Computed values

Crystal; Symmetry; Case; measured; Theory; Remark; Result
rock-salt CsBr; -; -; CsBr (Pm-3m): highest zone-centre phonon = 76.39 cm⁻¹ (measured phonon dispersion); PBEsol; without LO-TO splitting; highest Γ-point phonon frequency 72 1/cm
YAuGe; P63mc; on the lattice of LuAuGe; -; PBEsol; doubtful; "300 K lattice-scattering resistivity in the basal plane 51.81 uOhm cm; phonon-limited resistivity along the c axis at 300 K 136.7 uOhm cm; electron-phonon coupling constant λ 0.186; electron mean free path at 300 K 40.66 nm"